At the PBE level, Hg_Tl in L12 LaTl₃ (1 in 24) (remark: doubtful) shows a density of electronic states g(E) within roughly 0.4 eV on either side of the Fermi level of 0.496 states/eV per atom. At the PBEsol level, Si_Ta× in Ta₂NbSi₆ (C222) (36-atom cell, from the pure elements) shows a formation enthalpy of 4.22 eV. At the MACE-MPA-0 (machine-learned potential) level, As_Sb in Al₃InSb₄ (P4̄3m) (1 in 16) shows a substitution energy E_sub of -0.34 eV. According to LAK, Au₂CuSn₃ (P6̄m2) (remark: doubtful: it includes the strain energy of another functional's geometry) has a formation energy from the elements of 0.05 eV atom⁻¹. According to r²SCAN, P_Al× (site 8 of 8) in Al₁₂P₉Sb₂As (Cm) (24-atom cell) has an average displacement of first-nearest-neighbor atoms away from the defect site of 0.047 Å and a maximum change in position of a host atom of 0.137 Å. At the SevenNet-0 (machine-learned potential) level, the (0001) surface of Zr2Ta3 (R-3m) (14.6 Å film) shows a surface energy σ of 1.82 J/m^2. At the RPBE+D3 level, In₃AsP₂ (P4mm) shows a density of electronic states g(E) within roughly 0.4 eV on either side of the Fermi level of 0.382 states/eV per atom. According to PBEsol, the Ti₂MoAl(110) surface (Fm3̄m) (4.4 Å film) has an average nearest-neighbour interatomic distance of 2.573 Å, a geometric slab thickness excluding atomic radii of 2.293 Å and a minimum atomic pair distance r_min of 2.538 Å. At the PBE level, YScIn₄Al₂N₈ (Fmm2) shows an atomic volume of 12.0 Å3/atom. According to PBE, P_O (next to 2 Ti) in orthorhombic barium titanium oxide (1 in 18) has a total spin magnetic moment of the cell of 1 μB and a maximum site-projected spin moment of 0.371 μB. According to GLLB-SC, the Sr₂PdO₃(010) surface (Immm) (7.9 Å film) has a computed smallest valence-to-conduction band gap at the same k-point of 1.021 eV. At the PBEsol level, HfZr₂TiSO₇ (C2) shows a mean O–neighbor distance (3 nearest neighbors) of 2.088 Å and a mean S–neighbor distance (3 nearest neighbors) of 2.373 Å. At the PBE level, the WIrO₄(010) surface (Cmmm) (13.4 Å film) (remark: doubtful: it includes the strain energy of another functional's geometry) shows a surface energy σ of 0.85 J/m^2. At the PBE+D3(BJ) level, a neutral Sb vacancy (site 4 of 5) in Ga2Al3Sb5 (Cm) (30-atom cell, from the pure elements) (remark: doubtful: it includes the strain energy of another functional's geometry) shows a formation enthalpy of 3.51 eV. At the r2SCAN+rVV10 level, a sheet of Sn2S3Se (Cm) (1 layer) (remark: doubtful: it includes the strain energy of another functional's geometry) shows a formation energy from the elements of -0.47 eV atom⁻¹. According to PBEsol, the (010) surface of B33 ZrNi (Cmcm) (9.9 Å film) has a surface energy σ of 1.74 J/m^2. At the PET-OMAD-S (machine-learned potential) level, Br_S (site 4 of 4) in 6R-tantalum(IV) sulfide (R3m) (1 in 16) (remark: doubtful: it includes the strain energy of another functional's geometry) shows a substitution energy E_sub of -0.01 eV. At the PBE+D3(BJ) level, a free-standing 2D crystal of Bi₂Te₂S (R3̄m) (1 layer) shows an electron band mass of 0.10 m0. According to r²SCAN, Nb₆BC₃ (Amm2) has a formation energy from the elements of -0.37 eV atom⁻¹. According to LDA, the Mn₃Ir(0001) surface (P6₃/mmc) (7.9 Å film) (remark: doubtful) has a computed band gap of 0.00 eV. Measurements on bulk Mn3Ir (L12 (AuCu3 type), Pm-3m) find a band gap of 0 eV (metallic, no gap). At the MACE-MPA-0 (machine-learned potential) level, RbRu₂Ge₂ (Fddd) shows an atomic volume of 22.5 Å3/atom. At the HSE06@PBE level, wurtzite GaSb (P63mc) shows a computed smallest valence-to-conduction band gap at the same k-point of 0.684 eV. In experiments on GaSb (P63mc), the band gap is 0.84 eV (nanostructure, monochromated valence EELS onset). At the PBE level, a free-standing 2D crystal of germanium monotelluride shows an E_vac − E_CBM of 3.37 eV. At the PET-OMAD-S (machine-learned potential) level, SrGa₂Al₂ (Imm2) (remark: without LO-TO splitting) shows a highest optical phonon frequency at Γ of 318 1/cm. According to PBE0@PBE, a sheet of Sn2SSe3 (P21/m) (2 layers) has a VBM depth below vacuum of 6.87 eV. At the r2SCAN+D4 level, the Zn₂CdO₃(100) surface (Cmc2₁) (15.4 Å film) (remark: doubtful: it includes the strain energy of another functional's geometry) shows a surface energy σ of 1.18 J/m^2. According to PBEsol, the Ti₃CN₂(101̄0) surface (P3̄m1) (5.2 Å film) has a work function Φ of 3.81 eV. According to PBE, the Ga₃As₂Sb(100) surface (I4̄m2) (6.3 Å film) (remark: doubtful: the gap is so narrow that the bands may be crossed or inverted) has a computed smallest valence-to-conduction band gap at the same k-point of 0.481 eV. At the PBE level, a (111) film of Pt (about 12 Å thick, with Cu for the outermost Pt) shows a density of electronic states g(E) within roughly 0.2 eV on either side of the Fermi level of 1.131 states/eV per atom. At the vdW-DF2 level, Hf2Ta3NbC6 (Pm) shows a density of electronic states g(E) within roughly 0.4 eV on either side of the Fermi level of 0.289 states/eV per atom. At the PBE level, the cobalt(001) surface (Fm3̄m) (12.3 Å film) shows a density of electronic states g(E) within roughly 0.2 eV on either side of the Fermi level of 1.179 states/eV per atom, a spin polarization ratio near the Fermi energy of -74.35 % and a maximum site-projected spin moment of 1.917 μB. At the PBEsol level, a sheet of Bi2Sb2S3Te3 shows a computed largest Eg near the Fermi energy of 0.647 eV and a computed energy separation between the highest filled and lowest empty states of 0.647 eV.